First-principles data

BEEF-vdW predicts that ZnB12O14(OH)10 [P21/c, No. 14] has a volume per atom of 9.4 Å³/atom. As measured, it has a volume of 8.94 Å³/atom (296 K, diffraction).
vdW-DF2 predicts that Cu2Sb-type dimanganese antimonide has a volume per atom of 18.5 Å³/atom. In experiments on it, the volume is 18.17 Å³/atom (diffraction).